DFT results

formula & space group & system & theory & remark & result & measured \\
\hline
MgAl2SnO6 & P-3m1 & - & r2SCAN+D3(BJ) & - & directionally averaged hole effective mass (harmonic mean) 1.320 m_0; median of the optical transition energies 10.77 eV & - \\
Cr2CoGe & F-43m & - & DFT (LDA) & doubtful & density of states N(E) averaged over approximately E$_F$ ± 0.2 eV 1.023 states/eV per atom; average electron speed at the Fermi level 1.536 10⁵ m/s; spin polarization around the Fermi energy 76.27 %; largest on-site spin moment 1.144 Bohr magnetons & - \\
Ti2IrRhCo2Al2 & P-4m2 & - & PET-OMat-S (machine-learned potential) & - & mean atomic volume 14 A^3/atom & - \\
LiTiPtGa & P4$_2$/mmc, #131 & - & DFT-r2SCAN & - & mean atomic volume 14 A^3/atom & - \\
Ta$_2$Cu$_3$ & P4/nmm, #129 & - & DFT (LDA) & - & heat of formation 0.1 eV/atom & - \\
Co$_6$Mg$_3$Al$_2$Si & Immm, #71 & at 1.5 gigapascals & DFT-HSE06 & - & theoretical energy band gap 0.0 eV & - \\
Ni$_2$Si & Fm$\bar{3}$m, #225 & - & DFT-HSE06 & - & heat of formation -0.4 eV/atom & Ni2Si (Pnma): formation enthalpy = -141 kJ/mol (thermochemical value of Oelsen and Samson-Himmelstjerna) \\
zinc-blende SiGe & F-43m & - & DFT-HSE06 & - & mean atomic volume 21 A^3/atom & - \\
Hf$_2$IrRhCo$_2$Ga$_2$ & P$\bar{4}$m2, #115 & - & DFT-HSE06 & - & net magnetization 0.3 Bohr magnetons per atom & - \\
RbH$_3$Cu$_2$S$_2$O$_{10}$ & C2/m, #12 & - & DFT-r2SCAN & not the ground state; doubtful & m$_e$* 9.32 m_0 & - \\
In$_2$GaN$_3$ & P$\bar{4}$m2, #115 & - & DFT-HSE06 & - & theoretical energy band gap 1.0 eV & - \\
C$_4$H$_{12}$Br$_4$CuN$_2$ & C2/c, #15 & at 3 gigapascals & PBEsol+DMFT & - & largest long-lived d-shell local moment in the paramagnetic state 0.089 Bohr magnetons; maximum short-time (τ = 0) d-shell moment 0.352 Bohr magnetons; quasiparticle mass enhancement 1.036 & - \\
W$_2$MoS$_2$Se$_2$Te$_2$ & P3m1, #156 & biaxially strained by +3% in the (0001) plane, cell otherwise fixed & rev-vdW-DF2 & - & reflectance at 589 nm 41.79 %; optical constant n at 589 nm 4.335; k at 589 nm 1.153; optical constant n at 193 nm 1.771; k at 193 nm 2.006 & - \\
MnFeCo3Ni3 & C2/m & - & vdW-DF2 & - & density of states N(E) averaged over approximately E$_F$ ± 0.4 eV 1.273 states/eV per atom; spin polarization around the Fermi energy -25.39 %; largest on-site spin moment 2.986 Bohr magnetons & - \\
wolframite-type ScTaO$_4$ & - & - & DFT-HSE06 & - & theoretical energy band gap 5.7 eV & - \\
Mg3WPd12 & P4/mmm & - & MACE-MPA-0 (machine-learned potential) & - & mean atomic volume 16 A^3/atom & - \\
Ca$_4$Ni$_4$Al & C2/m, #12 & (010) in-plane biaxial strain of +1.5% & HISS & - & theoretical energy band gap 0.0 eV & - \\
BaSr$_2$Mg$_3$O$_6$ & C2, #5 & applied [100]–[010] shear of +1.5% & DFT-r2SCAN & - & theoretical energy band gap 3.7 eV & - \\
Na$_2$MgCl$_2$Br$_2$ & Cmmm, #65 & - & DFT-PBEsol & - & mean atomic volume 26 A^3/atom & - \\
NbWMn2 & Fm-3m & - & mBEEF & - & heat of formation 0.1 eV/atom & - \\
TiSTe & P2/m, #10 & - & DFT-HSE06 & - & density of states N(E) averaged over approximately E$_F$ ± 0.2 eV 0.146 states/eV per atom & - \\
SnO$_2$ & P$\bar{3}$m1, #164 & - & DFT-HSE06 & - & theoretical energy band gap 3.5 eV & SnO2 (phase not stated): band gap = 3.5 eV (approximate value, undoped n-type) \\
Sc$_3$Fe$_2$Au & P4/mmm, #123 & - & PET-OMat-S (machine-learned potential) & - & heat of formation -0.3 eV/atom & - \\
C30H16N9 & P-1 & at 1 GPa & BEEF-vdW & - & largest on-site spin moment 0.085 Bohr magnetons & - \\
Sc2MnCo3 & P-3m1 & - & PET-OMat-S (machine-learned potential) & without LO-TO splitting & highest Γ-point phonon frequency 268 cm⁻¹ & - \\
W6Cu7 & R-3m & +2% uniaxial strain along [1-100] & SevenNet-0 (machine-learned potential) & - & mean atomic volume 13 A^3/atom & - \\
AgRu & Pm$\bar{3}$m, #221 & - & AM05 & - & density of states N(E) averaged over approximately E$_F$ ± 0.2 eV 1.484 states/eV per atom; average electron speed at the Fermi level 3.645 10⁵ m/s; relative total energy (P4/mmm phase taken as zero) 231.1 meV/atom & - \\
Ga$_4$Al$_2$PSb$_5$ & P3m1, #156 & +1.5% strain applied along the [1$\bar{1}$00] axis & HSEsol & - & theoretical minimum direct energy gap 0.287 eV & - \\
C10H6B2F4N4 & C2/m & - & r2SCAN+D3(BJ) & - & mean atomic volume 10 A^3/atom & volume = 11.02 Å³/atom (295 K, diffraction) \\
TiSi & P2$_1$3, #198 & - & r2SCAN+rVV10 & - & mean atomic volume 15 A^3/atom & - \\
Ca$_2$AgCuS$_2$F$_2$ & P$\bar{4}$m2, #115 & lattice parameters set to Sr$_2$AgCuS$_2$F$_2$ values & GW (G₀W₀@PBE) & - & theoretical minimum direct energy gap 1.731 eV; median of the optical transition energies 6.347 eV & - \\
AgBa$_2$Fe$_2$N$_3$ & Cc, #9 & - & DFT-r2SCAN & - & heat of formation -0.5 eV/atom & - \\